Calculated properties

According to DFT-r2SCAN, Hg$_2$ILiS$_2$ in #36 has a minimum directional electron effective mass of 0.19 m0, a m*$_e$ along the heaviest axis of 0.353 m0, a conduction-band density of states effective mass of 0.249 m0, an energy separation to the next conduction band at the CBM of 1.62 eV, a lowest hole effective mass in any crystal direction of 0.248 m0 and a largest principal effective mass of holes of 2.412 m0. According to r²SCAN+rVV10, GaPSeS3 in P21/c has a heat of formation of -0.47 eV/atom. At the r²SCAN, from the Fermi surface level, B$_3$Rh$_4$Zn in #47 shows an average plasma frequency ω$_p$ of 4.80 eV. At the rev-vdW-DF2 level, IPZr in #12 shows a density of 5.07 g/cm³, an energy above the convex hull of competing phases of 194 meV atom⁻¹ and an electronic DOS g(E$_F$) of 0.31 per eV per atom. According to DFT-r2SCAN, AsF$_6$K in #149 has a high-frequency dielectric constant of 1.79. At the DFT-r2SCAN level, Ca$_2$CoH$_6$ in #225 shows a heat of formation of -0.58 eV/atom. According to DFT-r2SCAN, L21 MgNi$_2$Sn has a mean atomic volume of 14.3 A^3/atom. Experiment gives it a volume of 14.17 Å³/atom (diffraction). According to DFT-r2SCAN, IrSSb in #29 (no spin) has a calculated E$_g$^dir of 1.83 eV.